Simulation summary

Q: What does LDA give for Ca2AsCl (space group R-3m)?
A: The hole mass (harmonic mean over directions) is 0.531 m_e.

Task: estimate the PET-OMAD-S (machine-learned potential) result for AsGa<sub>3</sub>Sb<sub>2</sub> (space group I-4m2, tetragonal).
Answer: elastic constant C44 39.44 GPa, Poisson's ratio (Hill average) 0.261, Vickers hardness (empirical estimate) 4.537 GPa, longitudinal speed of sound in a polycrystal 4.107 km/s, transverse speed of sound in a polycrystal 2.335 km/s and elastic Debye temperature 259.2 K

Task: estimate the GGA-PBE result for zinc-blende gallium arsenide (space group F-43m, cubic) (-1% biaxial strain in the (001) plane).
Answer: volume 23.6 Å³ per atom
Experiment gives unstrained GaAs (F-43m) a volume of 22.59 Å³/atom (diffraction).

Task: estimate the GGA-PBEsol result for VZrTiN3 (space group I4mm) (on the lattice of HfZrTiN3).
Answer: mean distance to the nearest neighbour 2.096 Å and mean distance from the V site to its 6 nearest neighbours 2.214 Å

Q: What does LDA give for HfZr3C4 (space group Pm-3m)?
A: The computed band gap is 0.00 eV.

Task: estimate the GGA-PBEsol result for the scandium indium nitride Sc<sub>2</sub>InN<sub>3</sub> (space group P-3m1, trigonal).
Answer: shear modulus (Hill average) 124.8 GPa, Young's modulus (Hill average) 310.5 GPa, elastic constant C11 401.5 GPa, elastic constant C12 112.1 GPa and elastic constant C13 101.5 GPa

Q: What does GGA-PBEsol give for the scandium copper sulfide ScCuS<sub>2</sub> (space group P3m1, trigonal)?
A: The lattice constant a is 3.702 Å, the lattice constant c is 5.917 Å, the density is 4.081 g/cm³ and the mean distance to the nearest neighbour is 2.324 Å.
As measured, it has a = 3.733, c = 6.098 Å (diffraction).

Task: estimate the PBEsol+SOC result for osmium (Os) (space group P6<sub>3</sub>/mmc, hexagonal) (+0.8% biaxial strain in the (0001) plane).
Answer: computed band gap 0.00 eV
Experiment gives unstrained Os (P63/mmc) a band gap of 0 eV (a metal, no gap).